With MACE-MPA-0 (machine-learned potential), we obtain for β-NiH (remark: without LO-TO splitting) an ω_max(Γ) of 425 cm⁻¹.

Calculations on SiGe [P1] with Tersoff (force field) (remark: without LO-TO splitting) yield an ω_max(Γ) of 475 cm⁻¹. In the lab, Si0.5Ge0.5 (diamond-type random alloy, Fd-3m) shows a highest zone-centre phonon of 490 cm⁻¹ (film, 300 K, Raman scattering).

Calculations on CaHgOS [P63mc] (+1.6% biaxial strain in the (0001) plane) with SevenNet-0 (machine-learned potential) (remark: without LO-TO splitting) yield an ω_max(Γ) of 460 cm⁻¹.

Calculations on SnI2 [R-3m] (in the PbI2 lattice) with rVV10 (remark: without LO-TO splitting) yield an ω_max(Γ) of 138 cm⁻¹.